Computed values

LaAu₂Li₂ (space group No. 139), (001) in-plane biaxial strain of -1.6% / DFT (r2SCAN) / DOS within ~0.2 eV of EF 0.459 states/eV per atom / total energy per atom referenced to zero strain 3.096 meV per atom / mean in-plane normal stress in the tension-positive convention -1.431 GPa
γ′-trinickel aluminide, (001) in-plane biaxial strain of +2% / DFT (LDA) / DOS within ~0.2 eV of EF 1.105 states/eV per atom / average band velocity magnitude at EF 2.135 10⁵ m/s / near-EF spin polarization -19.08 % / largest atomic spin magnetic moment 0.159 μ_B; vs expt.: unstrained Ni3Al (cubic Cu3Au type (L1_2), Pm-3m): ordered moment = 0.075 μB (for Ni, magnetisation)
Ti₄PtGa (space group No. 97), lattice parameters set to Zr₄PtGa values / DFT (PBEsol) / DOS within ~0.2 eV of EF 1.818 states/eV per atom
ScPdCu₃Ni (space group No. 160), (0001) in-plane biaxial strain of +1.5% / DFT (PBEsol) / DOS within ~0.2 eV of EF 0.467 states/eV per atom / total energy per atom referenced to zero strain 4.772 meV per atom / mean in-plane normal stress in the tension-positive convention 3.857 GPa
Hf4NbN4 (space group I4/m) / hybrid DFT (HSE06) / DOS within ~0.2 eV of EF 0.240 states/eV per atom / shear modulus (VRH average) 162.8 GPa / E_VRH 403.8 GPa / stiffness matrix element C11 501.1 GPa / stiffness matrix element C12 175.1 GPa / stiffness matrix element C13 118.1 GPa
BaLaPt (space group P4/nmm), on the lattice of BaCaPt / DFT (LDA) (remark: doubtful) / DOS within ~0.2 eV of EF 1.068 states/eV per atom
Ag₂Au₆GeSb (space group No. 5), lattice parameters set to Ag₂Au₆InSb values / OFR2 / DOS within ~0.2 eV of EF 0.258 states/eV per atom
TaMo (space group No. 227), lattice parameters set to WMo values / rev-vdW-DF2 / DOS within ~0.2 eV of EF 0.646 states/eV per atom / shear modulus (VRH average) 91.23 GPa / E_VRH 247.3 GPa / stiffness matrix element C11 444.2 GPa / stiffness matrix element C12 205.5 GPa / stiffness matrix element C44 76.16 GPa